Computed values

At the GFN1-xTB (tight binding) level, Al<sub>2</sub>AsP (P3m1, trigonal) shows a cell volume per atom of 21.4 Å³ per atom.
According to GW (G0W0@PBE), cubic ZrO2 (Fm-3m) has a theoretical band-gap energy of 4.72 eV. When it is measured, the band gap is 5.8 eV (cubic fluorite, indirect).
According to MACE-MPA-0 (machine-learned potential), Al<sub>2</sub>GeHfO<sub>6</sub> (P4/mmm, tetragonal) has an incompressibility of 210 GPa.
According to PBEsol, CGaGeV (P3m1, trigonal) (pressure: 1.5 GPa) (remark: doubtful) has a largest single-site spin moment (m<sub>max</sub>) of 1.343 Bohr magnetons.
At the PET-OMat-S (machine-learned potential) level, C<sub>3</sub>Ge<sub>3</sub>Si<sub>5</sub>Zr (Pm, monoclinic) shows a cell volume per atom of 15.7 Å³ per atom.
According to PBEsol, barium zirconium tin oxide (Ba<sub>2</sub>ZrSnO<sub>6</sub>) (P4/mmm, tetragonal) (+1.2% (001) biaxial strain) has an electron effective mass of 0.31 m0.
At the r2SCAN level, zirconium tantalum titanium silicide (ZrTaTi<sub>6</sub>Si<sub>8</sub>) (Pmm2, orthorhombic) shows an E<sub>form</sub> of -0.48 eV atom⁻¹.
According to PBEsol, theta-tantalum nitride (P-6m2, hexagonal) (uniaxially strained by +0.8% along [1-100]) has a mean density of states in a window of roughly ±0.2 eV centred on E<sub>F</sub> of 0.034 states/eV per atom, a strain energy of 1.179 meV atom⁻¹ and a uniaxial tensile stress (negative in compression) of 4.567 GPa.
At the Stillinger-Weber (force field) level, mercury zinc sulfide (HgZnS<sub>2</sub>) (P3m1, trigonal) shows a G<sub>H</sub> of 28.11 GPa, a VRH Young's modulus of 76.12 GPa, a second-order elastic constant C<sub>11</sub> of 130.3 GPa, a second-order elastic constant C<sub>12</sub> of 67.39 GPa, a second-order elastic constant C<sub>13</sub> of 63.98 GPa and a second-order elastic constant C<sub>33</sub> of 130.2 GPa.
According to PET-OMat-S (machine-learned potential), scandium aluminum nitride (Sc<sub>3</sub>Al<sub>2</sub>N<sub>5</sub>) (R-3m, rhombohedral) (-3% (0001) biaxial strain) has a cell volume per atom of 9.8 Å³ per atom.
According to r2SCAN, NiAuSn<sub>8</sub> intermetallic (C222, orthorhombic) (+3% (001) biaxial strain) has a cell volume per atom of 24.9 Å³ per atom.
At the PBE level, AsCa<sub>2</sub>RbSe (I-4m2, tetragonal) (remark: doubtful) shows a static k value of 11.2.
At the PBE level, NiFe intermetallic (Pmmn, orthorhombic) shows a total magnetic moment per atom of 1.58 Bohr magnetons per atom. Experiment gives NiFe (alloy, Fm-3m) a saturation moment per atom of 1.64 μB (magnetic induction).
According to PET-MAD-S 1.6 (machine-learned potential), hafnium zirconium nitride (HfZrN<sub>2</sub>) (P-6m2, hexagonal) (-1.5% (11-20) biaxial strain) has a strain energy of 9.364 meV atom⁻¹ and an average in-plane stress (tensile positive) of -8.655 GPa.
According to PBEsol, AuAgZn<sub>2</sub> intermetallic (P4/mmm, tetragonal) has a theoretical band-gap energy of 0.00 eV.
At the PBE level, cobalt nickel silicide (CoNi<sub>2</sub>Si<sub>6</sub>) (P-3m1, trigonal) shows a cell volume per atom of 13.1 Å³ per atom.
According to r2SCAN, Ag<sub>2</sub>In<sub>2</sub>Bi intermetallic (Cm, monoclinic) (remark: doubtful: the k-mesh, or the interpolation on it, may be too coarse) has a mean density of states in a window of roughly ±0.2 eV centred on E<sub>F</sub> of 0.358 states/eV per atom.
At the PBE level, ZnCNi3 (Pm-3m) shows a cell volume per atom of 10.7 Å³ per atom.
At the PET-OMAD-S (machine-learned potential) level, ZnSiN2 (P3m1) (+2.4% biaxial strain in the (0001) plane) (remark: without LO-TO splitting) shows a highest-frequency Γ mode without LO–TO splitting of 997 cm⁻¹.
According to MACE-MPA-0 (machine-learned potential), CoOSSr (Cmcm, orthorhombic) (remark: not the ground state) has a cell volume per atom of 17.7 Å³ per atom.
At the RPBE level, GeO<sub>8</sub>Si<sub>3</sub> (C2, monoclinic) ((001) plane strained biaxially by +2%, remaining dimensions unchanged) shows a hole conductivity effective mass (directional harmonic mean) of 2.463 m0.
According to PBEsol, NbMo (Pm-3m) has a mean density of states in a window of roughly ±0.2 eV centred on E<sub>F</sub> of 0.564 states/eV per atom, a mean Fermi velocity ⟨v<sub>F</sub>⟩ of 8.698 10⁵ m/s, a G<sub>H</sub> of 89.50 GPa, a VRH Young's modulus of 238.4 GPa, a second-order elastic constant C<sub>11</sub> of 409.2 GPa and a second-order elastic constant C<sub>12</sub> of 149.6 GPa.
According to PBE, WCoGe (P-62m) (spins ferromagnetic) has a cell volume per atom of 13.6 Å³ per atom.
According to PET-MAD-S 1.6 (machine-learned potential), As<sub>2</sub>B<sub>5</sub>InSb<sub>4</sub> (P3m1, trigonal) has a G<sub>H</sub> of 60.60 GPa, a VRH Young's modulus of 149.5 GPa, a second-order elastic constant C<sub>11</sub> of 180.7 GPa, a second-order elastic constant C<sub>12</sub> of 44.18 GPa, a second-order elastic constant C<sub>13</sub> of 43.81 GPa and a second-order elastic constant C<sub>33</sub> of 218.9 GPa.
According to PBEsol, S<sub>5</sub>SbTa (Pm, monoclinic) (remark: doubtful: the gap is so narrow that the bands may be inverted) has an electron effective mass of 0.52 m0.
At the PET-OMAD-S (machine-learned potential) level, SrZn2PAs (P4mm) shows a lowest ω<sub>opt</sub>(Γ) (< 0 if imaginary) of 73.46 cm⁻¹.
At the PBE level, orthorhombic sodium fluoroborate shows an E<sub>form</sub> of -2.94 eV atom⁻¹. As measured, it has a formation enthalpy of -1845 kJ/mol (298 K, Kubaschewski's thermochemical tables).
According to PBEsol, tantalum titanium vanadium silicide (TaTi<sub>2</sub>VSi<sub>4</sub>) (Pmmm, orthorhombic) (-3.6% (001) biaxial strain) has a mean density of states in a window of roughly ±0.2 eV centred on E<sub>F</sub> of 0.568 states/eV per atom.
According to PBE, MnNbO4 (Cmmm) (remark: not the ground state) has a theoretical density of 5.021 g/cc, an average nearest-neighbor distance ⟨d<sub>NN</sub>⟩ of 1.965 Å, a length of lattice vector a of 6.553 Å, a b of 7.158 Å, a c of 2.987 Å and a ⟨d<sub>NN</sub>⟩ (Mn site, 6-fold coordination) of 2.055 Å. In experiments on MnNbO4 (rutile, P42/mnm), the density is 5.02 g/cm³ (293 K, pycnometry).
At the PBE level, platinum silicide (F-43m, cubic) shows a theoretical density of 9.264 g/cc, an average nearest-neighbor distance ⟨d<sub>NN</sub>⟩ of 2.351 Å, a length of lattice vector a of 5.429 Å and a minimum distance from Pt to any other atom of 2.351 Å. Measurements on PtSi (orthorhombic, Pnma) find a density of 12.4 g/cm³ (298 K).
According to RPBE, scandium aluminate (R3c, rhombohedral) (remark: doubtful: it includes the strain energy of another functional's geometry) has an E<sub>form</sub> of -3.07 eV atom⁻¹.
At the HSE06@PBE level, a 2D form of CdSeMoO6 (+0.5% biaxial strain in its plane) shows an ionisation energy of 9.66 eV.